DFT results

TlBiS2 [R-3m] was studied in DFT (r2SCAN), where its mean atomic volume equals 27.2 A^3/atom. When it is measured, the volume is 26.59 Å³/atom (295 K, diffraction).

Within PET-MAD-S 1.6+D3(BJ) (machine-learned potential), 2H-MoSSe [P63mc] (+1% biaxial strain in the (0001) plane) is found to have a mean atomic volume of 19.4 A^3/atom.

Within DFT (r2SCAN), NbCo2Al [P4/mmm] is found to have a mean atomic volume of 12.6 A^3/atom.

Within DFT (r2SCAN), TiAg [P4/nmm] is found to have a mean atomic volume of 16.9 A^3/atom. Experiment gives TiAg (P4/mmm) a volume of 17.17 Å³/atom (diffraction).